scrutinyite (PbO2), [001], [100] shear strain component = +3.6% by PET-MAD-S 1.6 (machine-learned potential) (remark: without LO-TO splitting) → highest optical phonon frequency at Γ 623 cm^-1; vs measured: unstrained PbO2 (P42/mnm): highest zone-centre phonon = 653 cm⁻¹ (Raman)